Computed values

When Tl$_{2}$O$_{6}$BrCl (space group R3m) is calculated with BEEF-vdW, the volume is 21 Å³/atom.
We ran DFT (LDA) on AgMgF$_{4}$ (space group P2$_{1}$/c) and found that its volume is 11 Å³/atom.
We ran DFT-PBEsol on Zn$_{5}$AuPdY (space group C2/m) and found that its volume is 17 Å³/atom.
We ran DFT-PBEsol on RhMgSr$_{2}$O$_{6}$ (space group I4/m) (remark: not the ground state; doubtful) and found that its volume is 12 Å³/atom.
When Ga$_{2}$Ni$_{5}$Co (space group I4/mmm) is calculated with SevenNet-l3i5 (machine-learned potential), the volume is 11 Å³/atom.
We ran EAM (force field) on AgAu$_{5}$Pd$_{6}$ (space group P2/m) and found that its volume is 16 Å³/atom.
We ran DFT-PBEsol on AlCuNi$_{2}$ (space group Pmmm) and found that its volume is 11 Å³/atom.
When GaAlZn$_{2}$Mg$_{12}$ (space group P4/mmm) is calculated with PET-OMat-S (machine-learned potential), the volume is 21 Å³/atom.
When CoRuMnV (space group F$\bar{4}$3m) is calculated with DFT-PBEsol, the volume is 12 Å³/atom.
When PtRhFe$_{4}$ (space group P2/m) is calculated with DFT-PBEsol, the volume is 13 Å³/atom.
We ran DFT-PBEsol on AlPbPt$_{6}$ (space group P4/mmm) and found that its volume is 16 Å³/atom.
We ran r2SCAN+D3(BJ)-ATM on Tl$_{3}$Au$_{3}$Ba (space group Pmmn) and found that its volume is 26 Å³/atom.
We ran PET-OMAD-S (machine-learned potential) on BeMgSi$_{2}$P$_{4}$ (space group I$\bar{4}$) and found that its volume is 19 Å³/atom.
When GaInS$_{3}$ (space group Cmc2$_{1}$) is calculated with SevenNet-l3i5+D3(BJ) (machine-learned potential), the volume is 22 Å³/atom.
When W$_{3}$S$_{5}$Te (space group Cm) is calculated with r2SCAN+D3(BJ), the volume is 19 Å³/atom.
When BiKS2 (R-3m) is measured, the volume is 27.18 Å³/atom (293 K, diffraction). We ran DFT-r2SCAN on BiKS$_{2}$ (space group P$\bar{3}$m1) and found that its volume is 28 Å³/atom.
We ran HSEsol on Mo$_{4}$As$_{3}$P (space group Pm) and found that its volume is 15 Å³/atom.
We ran DFT-r2SCAN on MgCaF$_{4}$ (space group I4$_{1}$md) and found that its volume is 13 Å³/atom.
When VNbRb$_{2}$O$_{2}$I$_{8}$ (space group P$\bar{1}$) is calculated with rev-vdW-DF2, the volume is 32 Å³/atom.
When GeSiCSn (space group C2) is calculated with DFT-r2SCAN, the volume is 18 Å³/atom.
When Sr$_{4}$S$_{3}$ (space group R$\bar{3}$m) is calculated with DFT-r2SCAN, the volume is 32 Å³/atom.
When Be$_{4}$Sn$_{4}$P$_{4}$BiSb$_{3}$ (space group P1) is calculated with DFT-PBEsol, the volume is 23 Å³/atom.
When tetragonal Au2SeSO8 (space group P-4, no. 81) is calculated with DFT-r2SCAN, the volume is 14 Å³/atom.
As measured, MgLa2RhO6 (P21/c) has a volume of 12.37 Å³/atom (diffraction). When MgLa2RhO6 (space group P21/c) is calculated with DFT-r2SCAN, the volume is 12 Å³/atom.
When In$_{4}$NAs$_{2}$Sb (space group Cm) is calculated with PET-OMAD-S (machine-learned potential), the volume is 26 Å³/atom.
We ran DFT-HSE06 on BiTl$_{4}$Na$_{4}$Cs$_{4}$Sb$_{3}$ (space group R3m) and found that its volume is 41 Å³/atom.
Measurements on TaTe2 (C2/m) find a volume of 26.32 Å³/atom (diffraction). We ran DFT (LDA) on 1T'-TaTe$_{2}$ and found that its volume is 25 Å³/atom.
When BaSrIr2Rh4In8 (space group P2/m) is calculated with PET-OMat-S (machine-learned potential), the volume is 23 Å³/atom.
We ran DFT-r2SCAN on WMoY$_{5}$S$_{12}$ (space group C2) and found that its volume is 23 Å³/atom.
We ran DFT-r2SCAN on ZnBeS$_{2}$ (space group Pmn2$_{1}$) and found that its volume is 17 Å³/atom.
When Ba$_{4}$P$_{2}$O (space group Cmce) is calculated with DFT-PBEsol, the volume is 31 Å³/atom.
When V$_{2}$LiNaS$_{4}$ (space group P$\bar{3}$m1) is calculated with DFT-PBEsol, the volume is 15 Å³/atom.